We ran DFT-LDA on orthorhombic Hf2MoN (No. 71) and found that its E_f is -0.96 eV per atom.

When PtB (P-3m1) is calculated with LAK, the average DOS within approximately ±0.2 eV of the Fermi level is 0.085 states/eV per atom.

We ran PET-MAD-S 1.6 (machine-learned potential) on tetragonal titanium(IV) sulfide (No. 136) (at 6 GPa) and found that its lowest zone-center optical phonon frequency (negative if imaginary) is -48.42 cm-1.

When trigonal SnSi2Ge3 (No. 156) is calculated with GFN1-xTB (tight binding), the shear modulus (VRH average) is 30.86 GPa, the E_Hill is 80.72 GPa, the second-order elastic constant C11 is 113.8 GPa, the second-order elastic constant C12 is 50.11 GPa, the second-order elastic constant C13 is 42.15 GPa and the second-order elastic constant C33 is 134.0 GPa.

We ran BEEF-vdW on orthorhombic NbIrZn (No. 63) and found that its cell volume per atom is 16.2 Å3/atom.

When rhombohedral Mg2CdCuS4 (No. 160) is calculated with PET-MAD-S 1.6 (machine-learned potential), the E_f is -1.01 eV per atom.

We ran r2SCAN meta-GGA on tetragonal VMnCd (No. 107) and found that its cell volume per atom is 14.5 Å3/atom.

We ran r2SCAN meta-GGA on orthorhombic Si2GeS6 (No. 43) and found that its mass per unit volume is 2.265 g/cc, its mean nearest-neighbour (NN) spacing is 2.146 angstrom, its unit-cell parameter a is 10.80 angstrom, its b lattice parameter is 22.41 angstrom, its Ge–neighbour distance averaged over the 4 closest atoms is 2.232 angstrom and its Si–neighbour distance averaged over the 4 closest atoms is 2.139 angstrom.

We ran GGA-PBEsol on cubic K3OBr (No. 221) and found that its m_h* (harmonic average over directions) is 1.164 m₀, its shear modulus (VRH average) is 14.03 GPa, its E_Hill is 34.69 GPa, its second-order elastic constant C11 is 49.24 GPa and its second-order elastic constant C12 is 8.22 GPa.

When trigonal RbFeO6Cl (No. 149) is calculated with r2SCAN meta-GGA, the lowest zone-center optical phonon frequency (negative if imaginary) is 72.25 cm-1.

We ran GGA-PBEsol on tetragonal Zr3In2Si (No. 123) and found that its bulk modulus K is 111 GPa.

We ran HSE06 hybrid DFT on Hf2ZrGa3 (Cmmm) (+2.25% biaxial strain in the (001) plane) (remark: without LO-TO splitting) and found that its highest phonon wavenumber at q = 0 (without LO–TO splitting) is 213 cm-1.

When monoclinic sodium disulfide (No. 12) is calculated with HSE06 hybrid DFT, the theoretical lowest direct band-gap energy E_dir is 2.552 eV.

We ran BLYP on tetragonal MgHfZn (No. 129) and found that its lowest zone-center optical phonon frequency (negative if imaginary) is 83.03 cm-1.

When La3Y3Bi3TeSe2 (Cm) is calculated with r2SCAN meta-GGA, the theoretical VBM–CBM gap is 0.00 eV.

When monoclinic In2Al2N3As (No. 8) (on the lattice of In2Al2N3P) is calculated with HISS+SOC, the theoretical lowest direct band-gap energy E_dir is 0.453 eV.

We ran PET-OMAD-S (machine-learned potential) on α-silver aluminum oxide (at 6 GPa) (remark: without LO-TO splitting) and found that its highest phonon wavenumber at q = 0 (without LO–TO splitting) is 714 cm-1. In the lab, AgAlO2 (3-layer polytype, R-3m) at ambient pressure shows a highest zone-centre phonon of 711 cm⁻¹ (powder, Raman).

We ran SCAN+rVV10 on rhombohedral Sn2Te3 (No. 166) and found that its theoretical VBM–CBM gap is 0.00 eV.

We ran GGA-PBEsol on orthorhombic YCuSSe (No. 35) and found that its cell volume per atom is 21.1 Å3/atom.

When rhombohedral NbSiC2 (No. 160) is calculated with DFT-LDA, the average DOS within approximately ±0.2 eV of the Fermi level is 0.467 states/eV per atom and the average v_F is 3.379 10⁵ m/s.

When trigonal Al2BP2As (No. 156) (+1% biaxial strain in the (0001) plane) is calculated with r2SCAN meta-GGA, the strain energy is 2.308 meV/atom and the average in-plane stress (σ_xx + σ_yy)/2 (tensile > 0) is 2.021 GPa.

When CdHg3Zn2Se6 (P1) is calculated with MACE-MPA-0 (machine-learned potential), the polycrystalline transverse sound velocity is 1.543 km s⁻¹ and the Debye temperature from elastic wave velocities is 169.5 K.

When cubic HfPd3 (No. 221) is calculated with DFT-LDA, the average DOS within approximately ±0.2 eV of the Fermi level is 0.274 states/eV per atom and the average v_F is 2.868 10⁵ m/s.

We ran TM on tetragonal ZrSnO4 (No. 119) (+1.6% biaxial strain in the (001) plane) and found that its strain energy is 4.723 meV/atom and its average in-plane stress (σ_xx + σ_yy)/2 (tensile > 0) is 3.587 GPa.